First-principles data

cubic MnSi (space group No. 221)
functional: LDA
volume: 10.4 Å³ per atom
measured: MnSi (P213): volume 11.84 Å³/atom (diffraction)

CaZnSiGeN4 (space group I-4), +2% biaxial strain in the (001) plane, other dimensions held
functional: HSE06
calculated min. direct gap: 3.607 eV
strain-induced change in total energy: 10.47 meV atom⁻¹
mean in-plane stress σ∥ (positive = tensile): 7.110 GPa

cubic Co2NiAl (space group No. 225), +1.6% axial strain along [111] at fixed cross-section
functional: SCAN
magnetic moment per atom: 0.75 μ_B/atom

WMo3Se8 (space group P-6m2), -1% biaxial strain in the (0001) plane
functional: LDA
average electron effective mass: 0.51 mₑ

hexagonal As2O3 (space group No. 186)
functional: HSE06
calculated min. direct gap: 3.196 eV
measured: As2O3 (monoclinic, P21/c): band gap 4.0 eV

rhombohedral Ta (space group No. 166)
functional: EAM (force field)
volume: 17.7 Å³ per atom
measured: Ta (P-421m): volume 18.44 Å³/atom (295 K, diffraction)

SrMoFeP2 (space group I-4m2), spins up-up-down
functional: PBEsol
remark: doubtful
relative energy ΔE (FM start = 0): 5.493 meV per Fe atom

monoclinic RbKMoCl4Br2 (space group No. 5), +2.4% axial strain along [001] at fixed cross-section
functional: r2SCAN
maximum spin magnetic moment on a single atom: 1.504 μB
strain-induced change in total energy: 1.137 meV atom⁻¹
uniaxial stress (tension positive): 0.501 GPa

tetragonal CoRuNi2Cu8 (space group No. 139)
functional: optB88-vdW
calculated band gap: 0.00 eV

trigonal NiPtO4 (space group No. 164), -2% [0001] uniaxial strain
functional: rVV10
volume: 10.9 Å³ per atom

AsS (space group C2/c), at 3 GPa
functional: rev-vdW-DF2
orientationally averaged effective hole mass (harmonic average): 0.589 mₑ

rhombohedral S (space group No. 148), pressurized to 1 GPa
functional: rev-vdW-DF2
orientationally averaged effective hole mass (harmonic average): 1.940 mₑ

triclinic C18H10F3NO6S4 (space group No. 2), pressurized to 2 GPa
functional: HSE06+D3(BJ)
remark: doubtful: the cell isn't fully relaxed
calculated band gap: 1.77 eV

orthorhombic CaPtAl2 (space group No. 63)
functional: HSE06
enthalpy of formation: -0.94 eV per atom

MgSiO3 post-perovskite (space group Cmcm)
functional: rigid-ion Morse (force field)
volume: 8.7 Å³ per atom
measured: MgSiO3 (Pbca): volume 10.39 Å³/atom (diffraction)

cubic Nb6WSi (space group No. 200)
functional: r2SCAN
volume: 17.2 Å³ per atom

orthorhombic B4N3P (space group No. 38)
functional: r2SCAN
calculated min. direct gap: 0.774 eV

orthorhombic RuSb4 (space group No. 20)
functional: HSE12s+SOC
calculated min. direct gap: 0.871 eV

tetragonal Ta5Co4Mo (space group No. 123)
functional: PBEsol
B0: 244 GPa

Mg12Zn2In3Ga (space group P-6)
functional: rMS-RPBEl
density of states N(E) averaged over approximately EF ± 0.4 eV: 0.385 states/eV per atom

orthorhombic Ba2HfOS3 (space group No. 71)
functional: MN15-L
average electron effective mass: 0.67 mₑ

orthorhombic Mg5MnPt6 (space group No. 71)
functional: r2SCAN
remark: not the ground state
longitudinal sound speed in the polycrystalline material: 4.357 km/s
isotropic aggregate VS: 2.328 km/s
Debye temperature from elastic constants: 311.4 K

cubic TaPdCuIn (space group No. 216)
functional: PBEsol
enthalpy of formation: -0.08 eV per atom

monoclinic Al2Ge2O7 (space group No. 12), pressurized to 9 GPa
functional: LDA
volume: 10.1 Å³ per atom
measured: Al2Ge2O7 (C2/c) at ambient pressure: volume 11.39 Å³/atom (diffraction)